Calculated properties

With DFT (r2SCAN), we obtain for Ni5GeSi (P4/mmm, #123) (+1% isotropic strain within the (110) plane) an a-axis length of 3.623 Å, a lattice constant c of 6.196 Å, a density of 8.050 g/cm^3, a mean nearest-neighbour distance of 2.338 Å, a distance from nickel to the closest atom in its first coordination shell of 2.271 Å and a longest center-to-vertex distance in the Ni coordination polyhedron of 2.741 Å.
Calculations on Cu2ZnCdGa2S6 (P1) (-1.2% biaxial strain in the (001) plane) with hybrid DFT (HSE06) yield an a-axis length of 6.584 Å, a b lattice parameter of 6.584 Å, a lattice constant c of 6.724 Å, a density of 4.445 g/cm^3, a mean nearest-neighbour distance of 2.294 Å and a distance from cadmium to the closest atom in its first coordination shell of 2.469 Å.
Calculations on ZnCd5S2Te4 (Cm, #8) (+1.5% isotropic strain within the (001) plane) with hybrid DFT (HSE06) yield an a-axis length of 23.23 Å, a b lattice parameter of 4.498 Å, a lattice constant c of 7.640 Å, a density of 5.324 g/cm^3, a mean nearest-neighbour distance of 2.634 Å and a distance from zinc to the closest atom in its first coordination shell of 2.374 Å.
With DFT (r2SCAN), we obtain for Co4MnTi (F-43m, #216) (remark: doubtful) an a-axis length of 6.647 Å, a density of 7.657 g/cm^3 and a mean nearest-neighbour distance of 2.483 Å.
Calculations on C14H10N4O4 (P-1) (at 1 GPa) with HSE06+D3 yield an a-axis length of 3.606 Å, a b lattice parameter of 7.402 Å, a lattice constant c of 12.09 Å, a density of 1.583 g/cm^3, a mean nearest-neighbour distance of 1.138 Å and a distance from hydrogen to the closest atom in its first coordination shell of 1.055 Å. In experiments on C14H10N4O4 (P-1), a = 3.684, b = 7.582, c = 12.451 Å (single crystal, 298 K, single-crystal X-ray diffraction, on the paper's own axes).
With DFT (PBEsol), we obtain for Ge2N2O (Cmc21, #36) ([010] axis strained uniaxially by +2%) an a-axis length of 9.299 Å, a b lattice parameter of 5.899 Å, a lattice constant c of 5.119 Å, a density of 4.477 g/cm^3, a mean nearest-neighbour distance of 1.790 Å and a distance from germanium to the closest atom in its first coordination shell of 1.766 Å. Experiment gives Ge2N2O (Cmc21) a = 9.312, b = 5.755, c = 5.105 Å (diffraction, on the paper's own axes).
With DFT (r2SCAN), we obtain for Pd12WMg3 (P4/mmm, #123) (12 GPa) an a-axis length of 3.836 Å, a lattice constant c of 15.46 Å, a density of 11.20 g/cm^3, a mean nearest-neighbour distance of 2.694 Å, a distance from tungsten to the closest atom in its first coordination shell of 2.681 Å and a longest center-to-vertex distance in the W coordination polyhedron of 2.713 Å.
With r²SCAN+rVV10, we obtain for ZrHf4Se8Te2 (P3m1, #156) (8 GPa) an a-axis length of 3.659 Å, a lattice constant c of 29.26 Å, a density of 8.280 g/cm^3, a mean nearest-neighbour distance of 2.649 Å, a distance from hafnium to the closest atom in its first coordination shell of 2.603 Å and a longest center-to-vertex distance in the Hf coordination polyhedron of 2.823 Å.
Calculations on Fe3CrLi4O8 (P2/m, #10) (-1.6% isotropic strain within the (001) plane) with DFT (r2SCAN) yield an a-axis length of 5.004 Å, a b lattice parameter of 5.777 Å, a lattice constant c of 5.128 Å, a density of 4.446 g/cm^3, a mean nearest-neighbour distance of 2.029 Å and a distance from lithium to the closest atom in its first coordination shell of 2.099 Å.
With hybrid DFT (HSE06), we obtain for Zn6CdSe7 (R3m, #160) an a-axis length of 4.070 Å, a lattice constant c of 70.11 Å, a density of 5.238 g/cm^3, a mean nearest-neighbour distance of 2.477 Å, a distance from selenium to the closest atom in its first coordination shell of 2.461 Å and a longest center-to-vertex distance in the Se coordination polyhedron of 2.644 Å.
With DFT (r2SCAN), we obtain for Sr2La2NiW2O12 (R-3m) an a-axis length of 5.567 Å, a lattice constant c of 26.77 Å, a density of 7.427 g/cm^3, a mean nearest-neighbour distance of 2.069 Å, a distance from oxygen to the closest atom in its first coordination shell of 1.852 Å and a longest center-to-vertex distance in the O coordination polyhedron of 2.007 Å.
With DFT (PBEsol), we obtain for Sn2CuAu2Co (C2/m, #12) an a-axis length of 5.678 Å, a b lattice parameter of 12.78 Å, a lattice constant c of 3.862 Å, a density of 12.13 g/cm^3, a mean nearest-neighbour distance of 2.655 Å and a cell angle beta (conventional cell) of 132.6 °.
With DFT (r2SCAN), we obtain for Cu2Y2Mg (P4/mbm, #127) an a-axis length of 7.658 Å, a lattice constant c of 3.675 Å, a density of 5.072 g/cm^3 and a mean nearest-neighbour distance of 2.827 Å. In the lab, it shows a = 7.627, c = 3.741 Å (X-ray diffraction).
Calculations on Ti3Sn2N5 (C2/m) (-1% biaxial strain in the (010) plane) with DFT (r2SCAN) yield an a-axis length of 12.14 Å, a b lattice parameter of 3.105 Å, a lattice constant c of 7.696 Å, a density of 6.095 g/cm^3, a mean nearest-neighbour distance of 2.021 Å and a distance from tin to the closest atom in its first coordination shell of 2.101 Å.
With DFT (PBEsol), we obtain for SmCsSe2 (R-3m) an a-axis length of 4.320 Å, a lattice constant c of 24.50 Å, a density of 5.552 g/cm^3 and a mean nearest-neighbour distance of 3.086 Å.
Calculations on Fe2RuCr (P4/mmm, #123) with DFT (PBEsol) (remark: doubtful) yield an a-axis length of 3.548 Å, a lattice constant c of 3.615 Å, a density of 9.661 g/cm^3, a mean nearest-neighbour distance of 2.509 Å, a distance from iron to the closest atom in its first coordination shell of 2.509 Å and a longest center-to-vertex distance in the Fe coordination polyhedron of 2.533 Å.